DFT results

crystal  symmetry  system  theory  result  experimental value
NiAs-type CrSb  P63/mmc  at 15 GPa  DFT-PBEsol  lattice parameter along the a axis 3.784 angstrom; c-axis lattice parameter 5.509 angstrom; density 8.448 g/cm^3; mean NN distance 2.582 angstrom; smallest first-neighbour distance of antimony 2.582 angstrom; longest center-to-vertex distance in the Sb coordination polyhedron 2.582 angstrom  CrSb (NiAs type, P63/mmc) at ambient pressure: a = 4.108, c = 5.44 Å (Cr-rich, alloy with 45.7 at.% Sb); CrSb (P63/mmc) at ambient pressure: density 7.11 g/cm³
LiSbS2  C2/c  -0.5% biaxial strain in the (100) plane  DFT-PBEsol  lattice parameter along the a axis 7.592 angstrom; lattice parameter b 7.558 angstrom; c-axis lattice parameter 6.616 angstrom; density 4.095 g/cm^3; mean NN distance 2.640 angstrom; smallest first-neighbour distance of lithium 2.670 angstrom  LiSbS2 (C2/c): a = 8.021, b = 7.924, c = 6.699 Å (293 K, powder X-ray diffraction, on the paper's own axes)